beta-GeTe; r2SCAN+rVV10; modulus of rigidity 48 GPa; Young's modulus E 110 GPa [experiment: GeTe (R3m): shear modulus = 20 GPa (resonant ultrasound spectroscopy at room temperature), Young's modulus = 50.9 GPa (resonant ultrasound spectroscopy at room temperature)]
rock-salt LaSb (space group Fm-3m); GGA-PBEsol; modulus of rigidity 31.2 GPa; Young's modulus E 79 GPa
B3Co10Ru (space group Fm-3m); r²SCAN; modulus of rigidity 102 GPa; Young's modulus E 268 GPa
tolovkite (IrSSb); r²SCAN; modulus of rigidity 97 GPa; Young's modulus E 240 GPa
La2InGe2 (space group P4/mbm); r²SCAN; modulus of rigidity 36 GPa; Young's modulus E 90 GPa
CuORb (space group I4/mmm); r²SCAN; modulus of rigidity 12 GPa; Young's modulus E 33 GPa
MgSiF6 (space group R-3); r²SCAN; modulus of rigidity 45 GPa; Young's modulus E 92 GPa
HfMoN2 (space group P4/mmm); r²SCAN; modulus of rigidity 126 GPa; Young's modulus E 329 GPa
B4Ir5La2 (space group Fmmm); r²SCAN; modulus of rigidity 120 GPa; Young's modulus E 304 GPa
antiperovskite Mn3PdN (space group Pm-3m); r²SCAN; modulus of rigidity 77 GPa; Young's modulus E 194 GPa
KCuMg3V3O12 (space group C2/c); r2SCAN+U; modulus of rigidity 46 GPa; Young's modulus E 121 GPa
Fe5O8Si (space group R3m); r2SCAN+U; modulus of rigidity 68 GPa; Young's modulus E 181 GPa
Al3Mn (space group P-6m2); r²SCAN; modulus of rigidity 64 GPa; Young's modulus E 157 GPa
CZnZr2 (space group P63/mmc); r²SCAN; modulus of rigidity 44 GPa; Young's modulus E 116 GPa
Al4FeMn (space group P4/mmm); r²SCAN; modulus of rigidity 90 GPa; Young's modulus E 215 GPa
SrAg2SiS4 (space group I222); r2SCAN+rVV10; modulus of rigidity 21 GPa; Young's modulus E 56 GPa